{"formula": "Ti4C2GeZn", "sg": "P-6m2", "xc": "DFT (PBEsol)", "remark": "without LO-TO splitting", "top zone-centre optical mode [cm^-1]": 655}
{"formula": "MgSnO3 (magnesium metastannate)", "sg": "P21/m", "xc": "rVV10", "average volume per atom [Å³/atom]": 14.2}
{"formula": "Mg2SiGeN4", "sg": "Pc", "xc": "DFT (PBEsol)", "polycrystalline longitudinal sound velocity [km/s]": 8.738, "transverse sound velocity v_t of the polycrystalline aggregate [km/s]": 4.947, "Debye temperature (elastic) [K]": 731.9}
{"formula": "Hf2Sn", "sg": "P63/mmc", "xc": "LDA+SOC", "calculated energy band gap [eV]": 0.00}
{"formula": "LiAgGeO3", "sg": "P212121", "xc": "PBEsol+D3(BJ)", "remark": "doubtful: it includes the strain energy of another functional's geometry", "enthalpy of mixing ΔH_mix from the P212121 end members Ag2GeO3 and Li2GeO3 [meV/atom]": -11.16}
{"formula": "B19 TiPt", "sg": "Pmma", "case": "-2% biaxial strain in the (001) plane", "xc": "HSE06 hybrid DFT", "average volume per atom [Å³/atom]": 14.9, "experiment": "unstrained TiPt (Pm-3m): volume 16.26 Å³/atom (diffraction)"}
{"formula": "Al3BN2P2", "sg": "Cm", "xc": "r2SCAN meta-GGA", "ΔH_f [eV per atom]": -0.80}
{"formula": "Er2Ni2Al", "sg": "Immm", "xc": "SevenNet-l3i5 (machine-learned potential)", "ΔH_f [eV per atom]": -0.60}
{"formula": "GaAl3N3P", "sg": "Amm2", "case": "at p = 1.5 GPa", "xc": "r2SCAN meta-GGA", "remark": "without LO-TO splitting", "top zone-centre optical mode [cm^-1]": 614}
{"formula": "Rb2CaZnF6", "sg": "Fm-3m", "xc": "PET-MAD-S 1.6 (machine-learned potential)", "remark": "without LO-TO splitting", "top zone-centre optical mode [cm^-1]": 492}
{"formula": "HfZr4TiSn2", "sg": "C2/m", "xc": "PET-OMat-S (machine-learned potential)", "bulk elastic modulus [GPa]": 98}
{"formula": "theta-manganese mononitride", "sg": "I4/mmm", "case": "+3% [110] uniaxial strain", "xc": "r²SCAN+rVV10", "DOS near E_F (about ±0.4 eV) [states/eV per atom]": 0.298, "largest on-site spin moment [μB]": 3.442, "axial stress under uniaxial loading (tensile positive) [GPa]": 6.381, "experiment": "unstrained MnN (theta-MnN, tetragonally distorted NaCl type, I4/mmm): ordered moment 3.3 μB (for Mn, 300 K, neutron powder diffraction)"}
{"formula": "TiIrAgAl6", "sg": "P4mm", "case": "on the lattice of TiIrCuAl6", "xc": "MS-PBEl", "DOS near E_F (about ±0.2 eV) [states/eV per atom]": 0.377}
{"formula": "SrSc2O4", "sg": "Ama2", "case": "+0.5% biaxial strain in the (010) plane", "xc": "r2SCAN meta-GGA", "largest Sr–ligand distance in the first coordination shell [Å]": 2.754, "(010) out-of-plane strain [%]": -0.491}
{"formula": "TiSe2 (titanium diselenide)", "sg": "P63mc", "case": "-1.6% isotropic strain within the (0001) plane", "xc": "r²SCAN+D3(BJ)", "remark": "without LO-TO splitting", "top zone-centre optical mode [cm^-1]": 331}
{"formula": "PdIrGeSi", "sg": "Cmmm", "xc": "SevenNet-l3i5 (machine-learned potential)", "remark": "doubtful: it relaxed to a cell whose proportions differ from the given one's by over 8%", "ΔH_f [eV per atom]": -0.36}
{"formula": "ZrScRu2Co4C2", "sg": "I4/mmm", "xc": "DFT (PBEsol)", "enthalpy of mixing ΔH_mix from the P4/mmm end members ScRuCo2C and ZrRuCo2C [meV/atom]": -5.048, "Poisson's ratio (Hill)": 0.293, "polycrystalline longitudinal sound velocity [km/s]": 6.947, "transverse sound velocity v_t of the polycrystalline aggregate [km/s]": 3.760, "Debye temperature (elastic) [K]": 551.5}
{"formula": "HfSn3SSe7", "sg": "P3m1", "case": "-1.2% biaxial strain in the (0001) plane", "xc": "rVV10", "lowest ω_opt(Γ) (< 0 if imaginary) [cm^-1]": 14.67}
{"formula": "Ca3AsBrCl2", "sg": "P4/mmm", "xc": "PET-OMAD-S (machine-learned potential)", "ΔH_f [eV per atom]": -1.99}
{"formula": "MgZrAuAg", "sg": "F-43m", "xc": "r2SCAN meta-GGA", "DOS near E_F (about ±0.2 eV) [states/eV per atom]": 0.434, "⟨v_F⟩ [10⁵ m/s]": 5.197, "arithmetic mean of the Voigt and Reuss shear moduli [GPa]": 37.34, "VRH Young's modulus [GPa]": 101.1, "elastic constant C11 [GPa]": 141.9, "elastic constant C12 [GPa]": 101.3}
{"formula": "In2Al2PAs3", "sg": "P-4m2", "xc": "GW (G0W0 from r²SCAN)", "calculated energy band gap [eV]": 1.77}
{"formula": "B4P3Sb", "sg": "Amm2", "case": "-0.75% uniaxial strain along [100]", "xc": "GFN1-xTB (tight binding)", "calculated lowest direct band-gap energy E_dir [eV]": 1.119}
{"formula": "SrAgRhH6", "sg": "F-43m", "xc": "r2SCAN meta-GGA", "harmonic mean of the directional hole effective masses [m_0]": 1.196}
{"formula": "Cu3SeF2", "sg": "Immm", "xc": "SevenNet-0 (machine-learned potential)", "remark": "doubtful: it relaxed to a cell whose proportions differ from the given one's by over 8%", "average volume per atom [Å³/atom]": 13.7}